DFT results

hexagonal CsNdTe2 (P63/mmc) was studied in vdW-DF-cx, where its atomic volume equals 40.6 Å3/atom. Experiment gives CsNdTe2 (R-3m) a volume of 40.78 Å³/atom (diffraction).
Within r2SCAN meta-GGA, cubic Sc6Pd7Al16 (Fm-3m) is found to have an atomic volume of 16.7 Å3/atom.
Within vdW-DF-cx, monoclinic CsGaSi3P4 (P21/m) is found to have an atomic volume of 25.4 Å3/atom.
Within r2SCAN meta-GGA, t-triiron boride (I-4) is found to have a compression modulus of 194 GPa.
calcite-type scandium borate (R-3c) was studied in r2SCAN meta-GGA, where its atomic volume equals 10.0 Å3/atom. Measurements on it find a volume of 9.93 Å³/atom (diffraction).
Within r2SCAN meta-GGA, tetragonal NaCa12Sn4SbTe18 (P4mm) is found to have a heat of formation of -1.38 eV atom⁻¹.
orthorhombic LaOsAl2 (Cmcm) was studied in DFT (PBEsol), where its modulus of rigidity equals 30 GPa and its Young's modulus E equals 80 GPa.
Within derived from HSE06, and from the study of doping limits (r2SCAN, against HSE06's band edges), orthorhombic BaSrSmGaS5 (Ima2) is found to have an energy difference between the n-type and p-type doping limits of 1.12 eV.
Within r2SCAN meta-GGA, the (100) surface of titanite-type CaSi2O5 (C2/c) is found to have a specific surface energy of 0.58 J/m2.
tetragonal NiPtZn2 (P4/mmm) was studied in r2SCAN meta-GGA, where its calculated density equals 12.39 g/cm^3, its energy relative to competing phases equals 32 meV per atom, its E_coh equals 3.74 eV atom⁻¹ and its N(EF) equals 0.27 per eV per atom.
rhombohedral Mn2CoAs3(01-15) surface (R-3m) was studied in r2SCAN meta-GGA, where its specific surface energy equals 0.84 J/m2.
trigonal Hf3Ta5C6N3(2-1-14) surface (P-31m) was studied in r2SCAN meta-GGA, where its work function equals 3.49 eV.
tetragonal Rb2MgSnSe4 (I-42m) was studied in r2SCAN+rVV10, where its heat of formation equals -1.18 eV atom⁻¹.
PrNiB (P4/nmm) was studied in MS2, where its atomic volume equals 17.3 Å3/atom.
orthorhombic germanium monoselenide (Cmcm) was studied in HSE06 hybrid DFT, where its theoretical band gap equals 0.00 eV. Experiment gives GeSe (Pnma) a band gap of 1.2 eV (optical).
Within r2SCAN+rVV10, trigonal Cs3BiO(01-12) surface (P31) (remark: may be polar) is found to have a specific surface energy of 0.30 J/m2.